DFT results

Calculations on CsAuThTe3 in Cmcm, orthorhombic with HSE06 yield a theoretical bandgap energy of 1.56 eV.
Calculations on BaSeF in C2/m, monoclinic with r2SCAN+rVV10 yield a theoretical bandgap energy of 2.15 eV.
With HSE06, we obtain for Rb2AsS3 in C2/m a theoretical bandgap energy of 2.95 eV.
With r2SCAN, we obtain for W2ReCo in P42/mmc, tetragonal a theoretical bandgap energy of 0.00 eV.
With HSE06, we obtain for CuNbBr6 in R-3, rhombohedral a theoretical bandgap energy of 1.40 eV.
With HSE06, we obtain for Cu4NbS4Cl in P21, monoclinic a theoretical bandgap energy of 2.43 eV.
With DD-RSH-CAM with spin-orbit coupling, we obtain for CsCl-type CsI in Pm-3m, cubic a theoretical bandgap energy of 6.09 eV. Measurements on it find a band gap of 6.2 eV.
Calculations on Ni5In2Si4O16 in C2/m, monoclinic with r2SCAN+U yield a theoretical bandgap energy of 3.06 eV.
With r2SCAN, we obtain for LiInH4 in I41/a, tetragonal a theoretical bandgap energy of 3.31 eV.
With HSE06, we obtain for CaIn2As2 in P63/mmc a theoretical bandgap energy of 0.56 eV.
With r2SCAN, we obtain for CaYMnGe2 in Cmcm, orthorhombic a theoretical bandgap energy of 0.00 eV.
Calculations on Sb3O4Cl in P2/c with HSE06 yield a theoretical bandgap energy of 3.81 eV.
With HSE06, we obtain for BrF2 in P1 a theoretical bandgap energy of 3.91 eV.
With r2SCAN+rVV10, we obtain for Li2CrSe2Br in R-3m a theoretical bandgap energy of 1.26 eV.
With r2SCAN, we obtain for Co3InSnGe in Cmmm, orthorhombic a theoretical bandgap energy of 0.00 eV.
With HSE06, we obtain for ordered LaSb0.5As0.5 in R-3m, rhombohedral a theoretical bandgap energy of 0.00 eV.